DFT results

Hg2AsI2 [P-1], at 2 GPa | r²SCAN+D3(BJ)-ATM+SOC | computed band gap: 1.34 eV
Au2InAlS2Se2 [P1] | DFT (PBEsol) | isotropic shear modulus μ (Hill approximation): 14.69 GPa | Young's modulus (Voigt–Reuss–Hill average): 38.51 GPa | Poisson's ratio ν_H in the Hill approximation: 0.311 | aggregate compressional wave velocity V_P: 2.805 km s⁻¹ | speed of sound (shear waves, polycrystal): 1.470 km s⁻¹
rhombohedral BiAsSe₃ [R3m], at 2 GPa | BLYP+D3(BJ) | lowest optical phonon frequency at Γ (imaginary shown as negative): 61.06 cm⁻¹
orthorhombic Sc₂SiGe [Amm2] | DFT (PBEsol) | heat of formation: -0.90 eV atom⁻¹
BaPbTe2 [R3m] | DFT-LDA | heat of formation: -1.00 eV atom⁻¹
tetragonal Mg₄CuGa [I422] | r2SCAN meta-GGA | ab-plane electron-phonon resistivity at 300 K: 9.380 uOhm cm | c-axis ρ_e-ph at 300 K: 9.471 uOhm cm | EPC constant λ: 0.353 | electron mean free path at 300 K: 13.14 nm
triclinic AgZnAlTe₃ [P1] | PET-OMAD-S+D3(BJ) (machine-learned potential) | cell volume per atom: 28.3 A^3/atom
cubic YScAl₄ [F4̄3m] | PET-OMat-S (machine-learned potential) (remark: without LO-TO splitting) | highest-frequency Γ mode without LO–TO splitting: 418 cm⁻¹
GaAlO3 [P21/m] | r2SCAN meta-GGA | computed band gap: 4.23 eV; vs experiment: GaAlO3 (alloy, R-3c): band gap 6.45 eV (film, XPS energy-loss onset)
orthorhombic TiRuW₂N₄ [Pmm2] | HSE06 hybrid DFT | computed band gap: 0.00 eV
Al5P3BiSb [R3m], +1.8% shear strain between [1-100] and [0001] | r2SCAN meta-GGA | average distance from each atom to its closest neighbor: 2.454 Å | shortest bond length from Bi to its first coordination sphere: 2.623 Å | maximum first-shell bond length around bismuth: 2.724 Å
orthorhombic KLiCu₂Br₄ [I222], -0.5% uniaxial strain along [010] | HSE06 hybrid DFT | computed E_g^dir: 4.314 eV
monoclinic YAgSe₂ [C2/m], -1% biaxial strain in the (010) plane | r2SCAN meta-GGA | static relative permittivity: 13.4
rhombohedral Sr₂Ir₃Au [R3̄m] | DFT (PBEsol) (remark: without LO-TO splitting) | highest-frequency Γ mode without LO–TO splitting: 194 cm⁻¹
tetragonal yttrium nickel borocarbide [I4/mmm], +2.4% biaxial strain in the (100) plane, other dimensions held | r²SCAN+rVV10 | computed band gap: 0.00 eV; vs experiment: unstrained YNi2B2C (I4/mmm): band gap 0 eV (a metal, no gap)
monoclinic HfSe₂Br₂ [C2/m] | PET-OMAD-S+D3(BJ) (machine-learned potential) (remark: without LO-TO splitting) | highest-frequency Γ mode without LO–TO splitting: 302 cm⁻¹
brownmillerite barium indate, -1% biaxial strain in the (001) plane | HSE06 hybrid DFT | computed E_g^dir: 2.259 eV; vs experiment: Ba2In2O5 (Ima2): optical gap 2.94 eV (at an unstated temperature, by diffuse reflectance spectroscopy, on a polycrystal)
B1 aluminum nitride, -1.2% biaxial strain in the (001) plane | r2SCAN meta-GGA | cell volume per atom: 8.1 A^3/atom; vs experiment: unstrained AlN (P63mc): volume 10.43 Å³/atom (diffraction)
Ga5AlSb6 [R3] | r2SCAN meta-GGA | electron effective mass: 0.05 mₑ
WMo2Pt [Ama2] | DFT (PBEsol) (remark: without LO-TO splitting) | highest-frequency Γ mode without LO–TO splitting: 271 cm⁻¹
tetragonal SrLa₂AlO [P4/mmm] | HSE06 hybrid DFT (remark: without LO-TO splitting) | highest-frequency Γ mode without LO–TO splitting: 335 cm⁻¹
Mg2Sc2MoWO8 [C2/m], +1.5% uniaxial strain along [010], other dimensions held | r2SCAN meta-GGA (remark: not the ground state; without LO-TO splitting) | highest-frequency Γ mode without LO–TO splitting: 645 cm⁻¹
Na2SiTeO6 [R3] | SevenNet-0 (machine-learned potential) | cell volume per atom: 11.9 A^3/atom
Cu4Al3GaGe4 [I4mm] | PET-OMat-S (machine-learned potential) | lowest optical phonon frequency at Γ (imaginary shown as negative): 27.88 cm⁻¹